DFT results

Sb2SeTe2 [R3m]
functional: r2SCAN+D3(BJ)
lattice constant a: 4.195 Å
lattice constant c: 30.14 Å
density: 6.266 g/cm³
mean distance to the nearest neighbour: 2.948 Å
mean spacing of the layers: 10.05 Å

orthorhombic Hf₂Ta₃C₅ (010) [Immm], 9.0 Å film
functional: PBE
density of states within about 0.2 eV of the Fermi level: 0.218 states/eV per atom

B3 AlAs
functional: r2SCAN
remark: doubtful: it includes the strain energy of another functional's geometry
energy of formation: -0.63 eV/atom
lab value: formation enthalpy -27.8 kcal/mol, or -0.603 eV/atom (298 K)

tetragonal TiVO₄ (100) [I4̄m2], 7.5 Å film
functional: PBE
work function: 4.56 eV

orthorhombic SnSiO₄ (010) [Cmmm], 6.4 Å film
functional: PBEsol
ionization energy: 7.57 eV

trigonal TiGeSi₂C₂Sn₂ [P3m1]
functional: PBEsol
density of states within about 0.4 eV of the Fermi level: 0.447 states/eV per atom
spin polarisation near the Fermi level: 30.51 %
largest spin moment on one atom: 1.282 μB

monoclinic TaNb₃P₄ [Pm], neutral v_Ta center, 32-atom cell, from the pure elements
functional: r2SCAN
remark: doubtful: it includes the strain energy of another functional's geometry
defect formation energy: 2.22 eV

tetragonal AgNiAl [I4mm]
functional: PBE
density of states within about 0.2 eV of the Fermi level: 0.398 states/eV per atom
mean Fermi velocity: 7.148 10⁵ m/s

L12 Ni₃Pd (111), 4.2 Å film
functional: MEAM (force field)
surface energy: 1.51 J/m2

fcc Pd (111), 18.2 Å film
functional: PET-OMAD-S (machine-learned potential)
surface energy: 1.55 J/m2
lab value: Pd (fcc, Fm-3m): mean surface energy 2.1 J/m²

Sn3SSe5 [Cm], sheet, 1 layer
functional: PBEsol+D3
remark: doubtful
mean electron mass: 0.32 m_e

MnP₂SnSe₆, two-dimensional (2D) nanosheet
functional: PBE
largest spin moment on one atom: 4.032 μB

ZrNbCN [P3m1]
functional: PBEsol
lattice constant a: 3.119 Å
lattice constant c: 5.410 Å
density: 7.659 g/cm³
mean distance to the nearest neighbour: 2.228 Å
shortest distance between two atoms: 2.200 Å

monoclinic AgCd₂CCl [Pm], neutral v_Cd center, 30-atom cell, from the pure elements
functional: LDA
remark: doubtful: it includes the strain energy of another functional's geometry
defect formation energy: 1.73 eV

AgGaBr4 [C2/m]
functional: PBE+D3(BJ)
remark: without LO-TO splitting
top optical phonon: 228 cm-1

orthorhombic CoCuSi₂ [Pmn2₁]
functional: PBE
energy of formation: -0.21 eV/atom

monoclinic MoO₂Br₂ [Cc]
functional: vdW-DF2
remark: doubtful
hole mass (harmonic mean over directions): 1.340 m_e

triclinic As₂S₃ [P1̄], two-dimensional (2D) nanosheet, 2 layers
functional: PBE+D3(BJ)
ionization energy: 5.52 eV

orthorhombic GaAl₂As₃ [Imm2]
functional: HSE06@PBE
theoretical smallest direct gap: 2.148 eV

Ti4Al2CN [P-3m1], Fe substituting for Al, 1 in 8
functional: PBE
remark: doubtful
lattice constant a: 3.023 Å
lattice constant c: 13.58 Å
mean distance from the doped site to its 12 nearest neighbours: 2.905 Å
change in volume per atom: -1.196 %

CdSe2O5 [C2/c], (001) surface, 10.4 Å film
functional: PBEsol
theoretical smallest direct gap: 3.289 eV

orthorhombic Cd₃SSeTe (010) [Imm2], 6.6 Å film
functional: PW91
remark: doubtful: it includes the strain energy of another functional's geometry
surface energy: 0.29 J/m2

trigonal HgCdSTe (112̄0) [P3m1], 4.4 Å film
functional: SCAN
theoretical band gap: 2.02 eV

wurtzite GaN
functional: HSE06@PBE
theoretical smallest direct gap: 2.903 eV
lab value: band gap 3.5 eV (hexagonal, 0 K)

orthorhombic AlGa₂N₃ (100) [Imm2], 9.5 Å film
functional: PBE+D3(BJ)
ionization energy: 5.67 eV

NaKCl2 [R-3m], (11-20) surface, 8.5 Å film
functional: HSE06@PBE
theoretical smallest direct gap: 5.649 eV

zinc-blende CdSe [F4̄3m]
functional: revPBE+D3(BJ)
volume: 28.3 Å³/atom
lab value: CdSe (P63mc): volume 28.05 Å³/atom (diffraction)

B1 CaSe (001), 11.8 Å film
functional: HSE06@PBE
theoretical band gap: 3.26 eV
lab value: bulk CaSe (NaCl type, Fm-3m): band gap 3.85 eV (single crystal, 2 K, indirect, X conduction band to Γ valence band)

Ni3Al4 [C2/m], (001) surface, 18.6 Å film
functional: RPBE
density of states within about 0.2 eV of the Fermi level: 0.400 states/eV per atom

TaMoS2Se2 [P3m1], neutral Se vacancy (next to 3 Ta), 24-atom cell, from the pure elements
functional: PBE+D3(BJ)
defect formation energy: 2.51 eV

rhombohedral Sn₂S₃Se [R3̄m]
functional: PBE
theoretical band gap: 0.73 eV

tetragonal Na₆AsPS₈ [P4̄]
functional: PBE+D3
mean electron mass: 0.59 m_e